LiNNi (space group Pmc21, orthorhombic), compare: mixture
functional: LDA
V0 (LDA): 9.84 A^3/atom
LDA-calculated formation enthalpy ΔHf at 0 K: -0.290 eV atom⁻¹
maximum local magnetic moment (LDA): 0.00 μ_B

GdLi2NO3Si (space group Cm, monoclinic)
functional: r2SCAN
B0: 132 GPa

C9NaNb2Ta7 (space group P1, triclinic)
functional: r2SCAN
average volume per atom: 12 A^3/atom

2H-SSeW
functional: r2SCAN
volumetric mass density: 8.05 g/cm3
energy relative to competing phases: 8 meV per atom
atomization energy per atom: 5.23 eV atom⁻¹

InMo3Te3 (space group P63/m, hexagonal), (10-10) facet
functional: PET-MAD
adsorption energy of intact H2O from a machine-learned potential, with geometries optimized by the same potential: -0.26 eV

IrPt3Si2 (space group I-42d, tetragonal), (110) facet
functional: r2SCAN
work function φ: 5.1 eV

Mo2Si2Te7 (space group P312, trigonal)
functional: HSE06
theoretical minimum vertical gap between the valence and conduction bands: 1.55 eV
theoretical electronic band gap Eg with SOC included: 1.34 eV

Co15CuPbS32Zn7 (space group R3m, rhombohedral)
functional: r2SCAN
magnetic moment: 0.0 μB per atom

N10Si3Y6 (space group R-3c, rhombohedral)
functional: r2SCAN
average volume per atom: 15 A^3/atom

BrSbSe (space group P321, trigonal)
functional: r²SCAN+D4
average volume per atom: 32 A^3/atom

LuO3Rh (space group R-3, rhombohedral)
functional: HSE06
theoretical Eg: 3.5 eV
observed: LuO3Rh (perovskite, Pnma): band gap 2.2 eV (approximate value)

P2Ru2Th (space group P3221, trigonal)
functional: r2SCAN
shear elastic modulus: 69 GPa
E: 183 GPa

Se2Si (space group P21/c, monoclinic), (001) facet
functional: r2SCAN
surface formation energy: 0.0 J/m²

AlC4Ru12Zr3 (space group P4/mmm, tetragonal), (100) facet
functional: r2SCAN
remark: on the ZrRu2Al side of (100), with the saddle 0.23 eV below the gas
dissociative adsorption barrier of gas-phase N2 (r2SCAN): 0.00 eV

Cu3MnRb6S8Se4Ta2 (space group Fddd, orthorhombic)
functional: r2SCAN
ΔHf: -1.1 eV atom⁻¹

B9C3N8 (space group R-3m)
functional: mBJ
theoretical offset of the smallest direct gap above Eg from the modified Becke–Johnson (mBJ) potential: 0.19 eV

Al2Ho5Ir2Th3 (space group F-43m, cubic)
functional: r2SCAN
ΔHf: -0.5 eV atom⁻¹

CFe2SiTh (space group Cmcm, orthorhombic)
functional: r2SCAN
B0: 144 GPa

GaLiO2 (space group Pnma, orthorhombic), (410) facet
functional: r²SCAN+rVV10
surface formation energy: 1.5 J/m²

AgCl3Cs2 (space group Pnma, orthorhombic), neutral Ag-site vacancy (V_{Ag})
functional: r²SCAN+rVV10
vacancy-induced change in total magnetic moment: 0.76 μ_B

Ni3Pd9Ti4 (space group P-6m2, hexagonal)
functional: r2SCAN
magnetic moment: 0.0 μB per atom

C17CsSc22 (space group P-1, triclinic)
functional: r2SCAN
volumetric mass density: 3.50 g/cm3
atomization energy per atom: 5.98 eV atom⁻¹
density of states at the Fermi level: 0.369 per eV per atom

Al2SiO5 (space group C2/m)
functional: r2SCAN
average volume per atom: 9 A^3/atom
observed: Al2SiO5 (P-1): volume 9.13 Å³/atom (diffraction)

AlAsCs2LiP (space group P-1, triclinic)
functional: r²SCAN+rVV10
B0: 18 GPa

ordered PbHf0.8Zr0.2O3 (space group R3m, rhombohedral), neutral O-site vacancy (V_{O})
functional: r2SCAN
vacancy-induced change in total magnetic moment: 0.00 μ_B

Al2Hg3Li2Mg2S9 (space group Cm, monoclinic)
functional: r²SCAN+rVV10
ΔHf: -1.1 eV atom⁻¹

Co4Fe3Zn (space group I41/amd, tetragonal), dilute solid solution of copper
functional: r2SCAN
dissolution energy of copper: 0.37 eV
solution energy of Cu referenced to its chemical potential at saturation: 0.52 eV
ΔV per Cu atom: 2.3 Å^3
heat of solution at saturation minus that from the element: 0.15 eV

Sm5NiBi2 (space group I4/mcm), (112) surface
functional: r2SCAN
surface formation energy: 0.9 J/m²

Be2O3Zn (space group Cmc21, orthorhombic)
functional: r2SCAN
volumetric mass density: 4.42 g/cm3
energy relative to competing phases: 20 meV per atom
atomization energy per atom: 5.42 eV atom⁻¹

BeCo3Ge3Ni2 (space group P63/mmc, hexagonal)
functional: r2SCAN
average volume per atom: 11 A^3/atom

Al2O7Pr2Sr (space group I4/mmm, tetragonal)
functional: r²SCAN+rVV10
remark: 4f moments left out
magnetic moment: 0.0 μB per atom

Bi4La2O8Te (space group P4/mmm, tetragonal)
functional: r²SCAN+rVV10
shear elastic modulus: 27 GPa
E: 70 GPa